disilicon dinitride oxide [Cmc21, No. 36], (010) facet, film 8.3 angstroms in thickness | PBEsol+D3 | calculated bandgap 2.99 eV
Y2BiO2 [I4/mmm, No. 139], neutral O vacancy, periodic cell with 25 atoms | r2SCAN+D3(BJ)-ATM | D(E) averaged from about 0.4 eV below to about 0.4 eV above EF 0.226 states/eV per atom
indium nitride [F-43m, No. 216], (110) facet, film 7.1 angstroms in thickness | optB88-vdW | calculated Eg (direct) 0.741 eV [observed: bulk InN (zincblende, F-43m): band gap = 0.61 eV (direct)]
PtPd3Ni2Si3 [Amm2, No. 38], (010) facet, film 5.3 angstroms in thickness | DFT (PBEsol) | vacuum work function 4.74 eV
InGaAlN3 [P21, No. 4], (001) facet, film 14.7 angstroms in thickness | PBE+D3 | calculated bandgap 1.74 eV
orthorhombic nickel germanide [Pnma, No. 62], (010) facet, film 8.7 angstroms in thickness | r2SCAN meta-GGA | vacuum work function 4.74 eV
tetragonal Sr2ZnMoO6, Mo-site W, on 1 of 4 sublattice sites | r2SCAN meta-GGA (remark: doubtful) | ΔE_sub -1.15 eV
Hf4NbC5 [I4/mmm], (110) surface, 9.1 Å film | rev-vdW-DF2 | D(E) averaged from about 0.2 eV below to about 0.2 eV above EF 0.206 states/eV per atom
δ-Pd2Al3 [P-3m1, No. 164], (0001) facet, film 15.7 angstroms in thickness | DFT (PBE) | mean distance to the closest neighbouring atom 2.560 Å | slab thickness between the outermost nuclei 13.94 Å | shortest interatomic distance 2.507 Å
HfZrVSe6 [P3m1, No. 156], atomically thin sheet, 1 monolayer | PBE+D3(BJ) | magnetic moment per atom 0.20 Bohr magnetons per atom
CsLiCl2 [P4/nmm, No. 129] | PET-OMat-S (machine-learned potential) | heat of formation -2.05 eV per atom
MgAl [R-3m], (10-10) surface, 14.0 Å film | DFT (PBEsol) | mean distance to the closest neighbouring atom 2.879 Å | slab thickness between the outermost nuclei 13.13 Å | shortest interatomic distance 2.781 Å
ZnTlGaO4 [R3m] | DFT (PBEsol) | length of lattice vector a 3.385 Å | c lattice constant 25.97 Å
CdIn2Se4 [P-42m] | r2SCAN meta-GGA | cell volume per atom 29.2 Å³/atom
Bi2InSbTe3Se3, atomically thin sheet | HSE06@PBE | E_vac − E_CBM 4.56 eV
In2AlP2As [P3m1, No. 156] | r2SCANh | calculated largest gap near EF 1.638 eV | calculated HOMO-LUMO gap 1.638 eV
SnPtS2Se2 [C2/m, No. 12], atomically thin sheet, 1 monolayer | DFT-LDA | E_vac − E_CBM 4.94 eV
YTiO3 [R3c, No. 161] | DFT (PBEsol) | D(E) averaged from about 0.4 eV below to about 0.4 eV above EF 0.428 states/eV per atom | maximum local spin moment 0.795 Bohr magnetons [observed: YTiO3 (Pnma): ordered moment = 0.753 μB (for Ti, 2 K, neutron powder diffraction)]
Nb3Cr3Ga2 [R32, No. 155] | DFT (PBEsol) | enthalpy of mixing ΔH_mix from the Pm-3n end members Cr3Ga and Nb3Ga 75.97 meV/atom
K4ZnAs2 [R-3m, No. 166] | DFT (PBE) | maximum phonon frequency at Γ (simulation cell) 309.8 cm^-1
Cs5Cl3Br2 [Cmmm, No. 65], neutral antisite Br on the Cl sublattice (site 2 of 2), periodic cell with 30 atoms | DFT (PBEsol) | average outward relaxation of the first-neighbor shell around the defect 0.039 Å | maximum atomic displacement in the host lattice 0.053 Å
cotunnite-type barium hydride, (001) facet, film 7.8 angstroms in thickness | DFT (PBEsol) | slab thickness between the outermost nuclei 5.948 Å | shortest interatomic distance 2.546 Å
zinc iodide [P42/nmc, No. 137], atomically thin sheet, 2L | r2SCAN+D3(BJ) | cleavage energy 0.21 J/m²
Sc4IrCuZn2 [R-3m, No. 166], Sc-site Ca (next to 1 Cu, 3 Ir and 4 Zn), on 1 of 16 sublattice sites | r2SCAN meta-GGA | length of lattice vector a 4.651 Å | c lattice constant 22.74 Å | avg. dopant–NN distance (8 neighbors) 2.949 Å | relative change in volume per atom 1.296 %
ReMoS2Se2 [C2/m] | optB86b-vdW (remark: doubtful: it includes the strain energy of another functional's geometry) | heat of formation -0.57 eV per atom
Hf3Zr2N5 [Immm], C substituting for N (site 3 of 3), 20% C | rev-vdW-DF2 | D(E) averaged from about 0.4 eV below to about 0.4 eV above EF 0.281 states/eV per atom
InGa2Al2Sb5 [R3m, No. 160], (11-20) facet, film 4.4 angstroms in thickness | DFT (PBEsol) | surface energy σ 0.46 J/m²
SnSiO4 [Pc], (010) surface, 10.7 Å film | LAK | ionization energy 8.38 eV
InGaO2, Cd substituting for In in a sheet, 11.1% Cd | DFT (PBEsol) (remark: doubtful) | vacuum work function 5.42 eV
HfTa2C3 [P-3m1, No. 164] | DFT (PBEsol) | length of lattice vector a 3.178 Å | c lattice constant 7.777 Å | density 14.08 g/cm³ | mean distance to the closest neighbouring atom 2.238 Å | shortest interatomic distance 2.227 Å
Mg2SSe [P3m1, No. 156], (11-20) facet, film 8.3 angstroms in thickness | DFT (PBE) | ionization energy 6.30 eV
HfTiGe2Si2 [F222, No. 22], (110) facet, film 4.4 angstroms in thickness | DFT (PBE) | mean distance to the closest neighbouring atom 2.486 Å | slab thickness between the outermost nuclei 3.778 Å | shortest interatomic distance 2.431 Å